DFT results

NbRe3 (P42/mmc, tetragonal)
functional: vdW-DF3-opt2
average DOS within approximately ±0.2 eV of the Fermi level: 0.878 states/eV per atom

LaMnAs (P4/nmm)
functional: rVV10
bulk modulus B: 69 GPa

Al8Ir2RhTi (P4/mmm, tetragonal)
functional: MS0
remark: doubtful: it includes the strain energy of another functional's geometry
formation energy from the elements: -0.5 eV atom⁻¹

Al3In3P2Sb4 (P3m1, trigonal)
functional: HSE06
calculated lowest direct band-gap energy E_dir: 0.200 eV

ordered Mg0.4Cd0.2Zn0.4Se (R3m, rhombohedral), biaxial ε∥ = +1%, (0001) plane
functional: r2SCAN
strain energy: 1.588 meV per atom
⟨σ∥⟩ (tension positive): 0.993 GPa

Hf3Si2 (P4/mbm), +1% biaxial strain in the (001) plane, other dimensions held
functional: PET-OMat-S (machine-learned potential)
strain energy: 3.859 meV per atom
⟨σ∥⟩ (tension positive): 3.312 GPa

CaClI (C2/m, monoclinic)
functional: PET-MAD-S 1.6+D3(BJ) (machine-learned potential)
Hill-averaged shear modulus GH: 8.34 GPa
VRH Young's modulus: 21.33 GPa
maximum zone-centre vibrational frequency of the computational cell: 263.5 cm⁻¹
CaI2–CaCl2 mixing energy (R-3m endmembers as reference): 4.742 meV per atom
isotropic Poisson ratio (VRH): 0.278

Re3S5Te3Ti (P3m1, trigonal)
functional: rVV10
second-order elastic constant C33: 57.34 GPa
second-order elastic constant C44: 12.05 GPa
isotropic Poisson ratio (VRH): 0.357

ordered Ga0.25Al0.75P0.75Sb0.25 (Cm, monoclinic)
functional: PBEsol
remark: without LO-TO splitting
maximum zone-center phonon frequency (no LO-TO splitting): 420 cm⁻¹

HfO3Sr (Cmcm, orthorhombic), under biaxial strain of +3% in the (001) plane, other dimensions fixed
functional: r2SCAN
mean nearest-neighbour distance: 2.197 Å
shortest center-to-vertex distance in the Sr coordination polyhedron: 2.504 Å
longest Sr–neighbour distance in the first coordination sphere: 2.778 Å

ordered AgIn0.5Al0.5Te2 (I-4, tetragonal)
functional: PET-OMat-S+D3(BJ) (machine-learned potential)
formation energy from the elements: -0.2 eV atom⁻¹

ordered Ga0.25Al0.75As0.25P0.5Sb0.25 (Cm, monoclinic)
functional: HSE06
calculated band-gap energy: 1.2 eV

H4LuY (P4/mmm, tetragonal), 1/1 superlattice
functional: WC
formation energy from the elements: -0.8 eV atom⁻¹

ordered Mg0.75Zn0.25O (P4/mmm, tetragonal), -1.5% uniaxial deformation along [100]
functional: HSE06+BSE
real part of the complex refractive index at 589 nm with excitonic effects: 1.939

CaMgSi (P4/nmm, tetragonal)
functional: PET-OMAD-S (machine-learned potential)
softest optical mode frequency at q = 0 (negative if unstable): 141.0 cm⁻¹

Ag3RbTe2 (P-3m1, trigonal), biaxial ε∥ = -0.8%, (0001) plane
functional: r²SCAN+D4
volume: 35 Å3/atom
experiment: unstrained Ag3RbTe2 (C2/m): volume 28.47 Å³/atom (diffraction)

rhombohedral Bi, biaxial ε∥ = +1.6%, (11-20) plane
functional: PET-OMat-S (machine-learned potential)
volume: 37 Å3/atom
experiment: unstrained Bi (R-3m): volume 35.38 Å³/atom (diffraction)

CoIn5Y (P4/mmm, tetragonal)
functional: PBEsol
formation energy from the elements: -0.3 eV atom⁻¹

BHf (Cmcm, orthorhombic), same cell size and shape as NbB
functional: HSE06
average DOS within approximately ±0.2 eV of the Fermi level: 0.360 states/eV per atom
average Fermi velocity: 5.887 10⁵ m/s

Cd3Hg3S4Se2 (P3m1, trigonal)
functional: B3PW91
volume: 27 Å3/atom

AlBN2 (R3m, rhombohedral)
functional: PBEsol
volume: 8 Å3/atom

ordered Sn0.5Ge0.125Si0.375 (R3m, rhombohedral)
functional: SCAN+rVV10
remark: doubtful: it includes the strain energy of another functional's geometry
formation energy from the elements: 0.2 eV atom⁻¹

OSb2Sr4 (I4mm, tetragonal), biaxial ε∥ = -1.2%, (001) plane
functional: PBEsol
strain energy: 2.553 meV per atom
⟨σ∥⟩ (tension positive): -1.171 GPa

BaNiF6 (R-3m), +2% uniaxial strain along [1-100], other dimensions held
functional: PBEsol
remark: without LO-TO splitting
maximum zone-center phonon frequency (no LO-TO splitting): 613 cm⁻¹